We ran a Pourbaix diagram (r2SCAN, with tabulated energies of ions and oxides) on Ti2V4CoGa3 (R-3m) (pH: 7) and found that its Pourbaix decomposition energy at pH 7 and 1.23 V is 6.46 eV atom⁻¹, its fraction of atoms, not counting oxygen and hydrogen, that pass into solution or the gas phase at pH 7 and a potential of 1.23 V is 40 % and its V(O-containing solid products)/V(parent) at pH 7, E = 1.23 V is 1.2.
We ran a Pourbaix diagram (r2SCAN, with tabulated energies of ions and oxides) on ordered Sr2Hf0.5Ti0.5O4 (Cmmm) (pH: 7) and found that its Pourbaix decomposition energy at pH 7 and 1.23 V is 0.41 eV atom⁻¹, its fraction of atoms, not counting oxygen and hydrogen, that pass into solution or the gas phase at pH 7 and a potential of 1.23 V is 67 % and its V(O-containing solid products)/V(parent) at pH 7, E = 1.23 V is 0.3.
We ran a Pourbaix diagram (r2SCAN, with tabulated energies of ions and oxides) on Mg3Be4CO2N2 (R-3m) (pH: 7) and found that its Pourbaix decomposition energy at pH 7 and 1.23 V is 2.62 eV atom⁻¹, its fraction of atoms, not counting oxygen and hydrogen, that pass into solution or the gas phase at pH 7 and a potential of 1.23 V is 60 % and its V(O-containing solid products)/V(parent) at pH 7, E = 1.23 V is 0.6.